rSCAN gives LiGaSe₂ in P4̄m2, #115 a volume of 23.1 Å³ per atom. As measured, LiGaSe2 (Pna21) has a volume of 22.98 Å³/atom (diffraction).
MEAM (force field) gives PdCo₈ in I4/mmm, #139 (+1% equibiaxial strain in (001)) a lowest q = 0 optical phonon frequency ν_opt (minus sign if imaginary) of 148.3 1/cm.
SevenNet-0 (machine-learned potential) predicts that CuAgCoBr₄ in I4̄, #82 has a volume of 29.3 Å³ per atom.
SOGGA gives MgAuIn in F-43m (remark: without LO-TO splitting) a highest Γ-point phonon frequency of 214 1/cm.
HSEsol+SOC gives Ta₆AgAu₃ in Amm2, #38 a computed energy gap of 0.00 eV.
DFT-r2SCAN predicts that Hf₂FeCoAl₈ in I4/mmm, #139 has an average DOS within approximately ±0.4 eV of the Fermi level of 0.323 states/eV per atom, a spin polarization near the Fermi level of 11.66 % and a highest spin magnetic moment among all atomic sites of 1.260 μB.
DFT (LDA) predicts that K₂NaPO₄ in I4̄, #82 (remark: doubtful) has a harmonic mean of the directional hole effective masses of 6.830 mₑ.
optPBE-vdW predicts that In₄AlAs₃Sb₂ in Cm, #8 (remark: doubtful: it includes the strain energy of another functional's geometry) has a heat of formation of -0.19 eV per atom.
PET-MAD-S 1.6 (machine-learned potential) predicts that PbGe₉Si₂ in P3m1, #156 has a bulk modulus B of 61 GPa.
DFT-HSE06 predicts that TaPtAl₂ in Cmmm, #65 has a volume of 15.4 Å³ per atom.
SevenNet-l3i5 (machine-learned potential) gives BaAg2Si2 in I4/mmm a heat of formation of -0.27 eV per atom.
DFT-r2SCAN predicts that 3C-AlN (+1.12% [110]/[001] shear strain) has a mean nearest-neighbour (NN) spacing of 1.886 angstrom, a smallest first-neighbour distance of nitrogen of 1.886 angstrom and a distance from N to its farthest first-shell neighbor of 1.896 angstrom.
DFT-r2SCAN predicts that Sr₂Ir₃Ge in R3̄m, #166 has an average DOS within approximately ±0.2 eV of the Fermi level of 0.594 states/eV per atom, a direction-averaged Drude plasma frequency of 3.849 eV, a ħω_p,ab of 3.769 eV, a bare c-axis plasma frequency ω_p,c of 4.005 eV, a direction-averaged resistivity scaling figure of merit (ρ_0λ) of 16.21 10⁻¹⁶ Ω m² and a resistivity–mean free path product in the basal plane of 16.26 10⁻¹⁶ Ω m².
DFT-HSE06 predicts that Al3NAs2 in I-4m2 has a computed lowest direct band-gap energy E_dir of 0.995 eV.
PET-OMAD-S (machine-learned potential) predicts that ZrPtZn₂ in F4̄3m, #216 has a volume of 15.9 Å³ per atom.
DFT-HSE06 gives MnIr₂Al₃ in P4/mmm, #123 (remark: doubtful: it relaxed to a cell whose proportions differ from the given one's by over 8%) a computed energy gap of 0.00 eV.